Computed values

According to HSE06@PBE, chalcopyrite InGaP2 in I-42d (-3% biaxial strain in the (001) plane) has a calculated minimum vertical band gap of 2.062 eV. Experiment gives unstrained Ga0.5In0.5P (alloy, F-43m) a band gap of 1.9 eV (298 K, direct, disordered, lattice-matched to GaAs, spectroscopic ellipsometry).
At the GGA-PBE level, Sc3InAl2N6 in P3m1 (at 6 GPa) shows a calculated minimum vertical band gap of 1.369 eV.
At the mBJ level, ScTaO4 in P-4m2 (at 9 GPa) shows a calculated minimum vertical band gap of 4.499 eV.
According to GGA-PBE, ScNiSb in F-43m (on the lattice of LuNiSb) has a calculated minimum vertical band gap of 1.153 eV.
According to LAK, CdHgZn2S4 in Cm (at 3 GPa) has a calculated minimum vertical band gap of 1.740 eV.
At the GW (G0W0 from PBE) level, Sc2InAlN4 in P2/m shows a calculated minimum vertical band gap of 2.728 eV.
At the vdW-DF-C09 level, MgCdZnO3 in P2_1 (+1.5% biaxial strain in the (001) plane) shows a calculated minimum vertical band gap of 1.027 eV.
At the PBE0@PBE level, SrHfO3 in Imma shows a calculated minimum vertical band gap of 6.590 eV. In the lab, SrHfO3 (Pnma) shows a band gap of 6.1 eV (film, spectroscopic ellipsometry).